First-principles data

lithium hexafluoroplatinate(IV) (P4₂/mnm, #136), ε_biax = +2% in the (001) plane / DFT-PBEsol / lattice constant a: 4.729 Å / lattice constant c: 9.064 Å / ρ: 5.292 g/cm3 / mean nearest-neighbour distance: 1.969 Å / minimum distance from Pt to its nearest neighbors: 1.952 Å / distance from Pt to its farthest first-shell neighbor: 1.956 Å; vs observed: unstrained Li2PtF6 (Na2SnF6 type, P21/c): density 5.33 g/cm³ (direct density measurement); unstrained Li2PtF6 (P42/mnm): a = 4.643, c = 9.123 Å (150 K, diffraction)
Cr₄NdC₄ (P4₂/nmc, #137) / DFT-PBE / lattice constant a: 4.963 Å / lattice constant c: 7.370 Å
ordered Si₀.₅Ge₀.₂₅Sn₀.₂₅ (P4̄m2, #115), ε_biax = +0.75% in the (001) plane / DFT-PBE / lattice constant a: 4.156 Å / lattice constant c: 5.819 Å / ρ: 4.089 g/cm3 / mean nearest-neighbour distance: 2.509 Å / minimum distance from Si to its nearest neighbors: 2.479 Å / distance from Si to its farthest first-shell neighbor: 2.597 Å
SnGe₂SiO₈ (P2/m, #10), ε_biax = -1% in the (001) plane / DFT-PBEsol / lattice constant a: 4.379 Å / cell parameter along the b axis: 2.895 Å / lattice constant c: 9.089 Å / ρ: 6.054 g/cm3 / mean nearest-neighbour distance: 1.863 Å / minimum distance from Si to its nearest neighbors: 1.786 Å
TiCoLa₃O₈ (Cmcm, #63) / PBE+U / lattice constant a: 6.051 Å / cell parameter along the b axis: 17.12 Å / lattice constant c: 7.387 Å
GeSiO4 (C2), -3% uniaxial strain along [001] / DFT-PBE / lattice constant a: 4.998 Å / cell parameter along the b axis: 9.057 Å / lattice constant c: 8.259 Å / ρ: 2.927 g/cm3 / mean nearest-neighbour distance: 1.652 Å / minimum distance from O to its nearest neighbors: 1.612 Å
CdPTe₃ (C2/m, #12), ε_biax = +2.4% in the (001) plane / PBE+D3(BJ) / lattice constant a: 7.133 Å / cell parameter along the b axis: 12.36 Å / lattice constant c: 7.368 Å / ρ: 5.676 g/cm3 / mean nearest-neighbour distance: 2.536 Å / minimum distance from Cd to its nearest neighbors: 3.020 Å
SnSSe (Cm, #8), ε_biax = +2% in the (001) plane / r²SCAN+D3(BJ) / lattice constant a: 14.07 Å / cell parameter along the b axis: 3.820 Å / lattice constant c: 8.828 Å / ρ: 5.018 g/cm3 / mean nearest-neighbour distance: 2.614 Å / minimum distance from S to its nearest neighbors: 2.563 Å